DFT results

DFT-HSE06 run on Ge(SeO₃)₂ [P2₁/c] finished: calculated smallest direct gap = 5.97 eV, calculated band gap including spin-orbit coupling = 5.92 eV; vs measured: band gap = 5.27 eV (powder, optical diffuse reflectance)
DFT-r2SCAN run on tungsten dinitride [P6₄22] finished: formation enthalpy = -0.3 eV/atom
DFT-r2SCAN run on Co-Pt compound Co₇Pt [Fm-3m] finished: rigidity modulus = 100 GPa, elastic modulus = 259 GPa
DFT-HSE06 run on rock-salt yttrium nitride [Fm-3m] finished: calculated smallest direct gap = 1.56 eV; vs measured: smallest direct gap = 1.45 eV (powder, optical absorption edge)
DFT-r2SCAN run on nickel platinum antimonide Ni₉Pt₂Sb [P4/mmm] finished: cell volume per atom = 12 Å3/atom
HSE06+D3 run on ZnNiC8O8N12H20Cl4 [P-1], no spin finished: calculated smallest direct gap = 3.73 eV, D_calc = 2.02 g/cm^3
DFT-r2SCAN run on palladium thallium telluride Pd₈TlTe₂ [C2/m] finished: calculated VBM–CBM gap = 0.0 eV
r2SCANh run on ordered Sr₃Ge₀.₈₇₅Si₀.₁₂₅O₅ [Imm2] finished: magnetic moment per atom = 0.0 Bohr magnetons per atom
DFT-r2SCAN run on Ag2MgGeTe4 [I-42m], (102) surface finished: γ_surf = 0.3 J m⁻²
a search for surface states (r2SCAN) run on cubic BAs [F-43m] finished: calculated intrusion of empty surface bands into the bulk gap = 0.90 eV, calculated intrusion of filled surface bands into the bulk gap = 0.00 eV, calculated energy range of the band gap covered by surface states = 0.90 eV
DFT-r2SCAN run on Cu5Sn2Te7 [C2] finished: calculated VBM–CBM gap = 0.0 eV
DFT-r2SCAN run on TbNiZn [P-62m], (10-10) surface, no spin finished: γ_surf = 1.4 J m⁻²
DFT-HSE06 run on Th2C2Te [C2/c] finished: magnetic moment per atom = 0.0 Bohr magnetons per atom
DFT-r2SCAN run on Hf2CoAl3 [P63/mmc], (10-10) surface finished: WF = 3.9 eV
DFT-r2SCAN run on strontium tantalum niobium oxide Sr₄Ta₂Nb₄O₁₃ [I4/mmm], (0 0 1) face finished: γ_surf = 0.7 J m⁻²
DFT-r2SCAN run on hafnium zirconium antimonide Hf₂ZrSb [I-4] finished: B0 = 118 GPa
r2SCAN+rVV10 run on barium gold antimonide Ba₃Au₄Sb₄ [C2/m], (4 0 -1) face finished: γ_surf = 0.7 J m⁻²
B3LYP run on lithium barium tungsten oxide LiBa₇W₈O₃₂ [I-4] finished: magnetic moment per atom = 0.0 Bohr magnetons per atom
r2SCAN+rVV10 run on niobium selenide NbSe₅ [Cmcm], (0 1 0) face finished: γ_surf = 0.1 J m⁻²
G₀W₀@r2SCAN run on CdAlSbTe [R3m], start: r²SCAN finished: G0W0-corrected r2SCAN minimum direct band gap = 2.26 eV, energy of the minimum direct gap above Eg in r²SCAN-based G₀W₀ = 0.00 eV
r2SCAN+rVV10 run on MnSb₂Se₄ [C2/m] finished: rigidity modulus = 13 GPa, elastic modulus = 33 GPa
RPBE run on nickel rhodium silicide Ni₃RhSi₈ [Pm-3m] (remark: on (111)) finished: double-layer capacitance (RPBE) = 14.5 μF/cm², DFT-RPBE potential of zero charge (pzc) = -0.07 V
r2SCAN+rVV10 run on SrHf(BO₃)₂ [R-3] finished: electron density-of-states effective mass = 1.62 m₀, hole density-of-states effective mass = 4.49 m₀, closest approach in energy of the next band to the lowest conduction band in the vicinity of the CBM = 0.44 eV, smallest principal value of the conduction-band effective mass tensor = 1.26 m₀, electron effective mass in the heaviest direction = 2.32 m₀, energy of the lowest opposite-spin conduction state above the conduction band minimum = 0.00 eV
DFT-r2SCAN run on Cu-Ag-Ga compound Cu₁₅AgGa₄ [P4/mmm] finished: calculated VBM–CBM gap = 0.0 eV